First-principles data

Formula, Symmetry, Case, Theory, Remark, Result, lab value
WGe₂, I4/mmm, -, PBE+SOC, -, calculated band gap 0.00 eV, -
ReMoP₂, P3̄m1, -, PBE+SOC, -, N(E) within ~0.2 eV of E_F 0.505 states/eV per atom, -
MgO, -, -, rSCAN, doubtful: it includes the strain energy of another functional's geometry, formation enthalpy -3.05 eV per atom, "formation enthalpy -601.24 kJ/mol (periclase, 298.15 K)"
TiCoNi2Al2, P3m1, "+3% biaxial strain in the (0001) plane, other dimensions held", EAM (force field), -, energy relative to the unstrained structure 15.59 meV/atom; half-trace of the in-plane stress tensor (compression negative) 5.140 GPa, -
LaScO3, P3m1, -, r²SCAN, -, calculated minimum direct band gap 4.248 eV, LaScO3 (Pnma): band gap 6.0 eV (onset of optical conductivity)
MoTi₃N₂, Imm2, -3% biaxial strain in the (001) plane, PBE, -, N(E) within ~0.2 eV of E_F 0.648 states/eV per atom; energy relative to the unstrained structure 34.21 meV/atom; half-trace of the in-plane stress tensor (compression negative) -15.77 GPa, -
GaBP₂, P3m1, -, PBE+D3(BJ), doubtful: the gap is so narrow that the bands may be inverted, hole effective mass (harmonic mean over directions) 0.327 mₑ, -
Sn₂CGe, P4̄m2, -, SevenNet-l3i5 (machine-learned potential), -, elastic modulus C44 20.44 GPa, -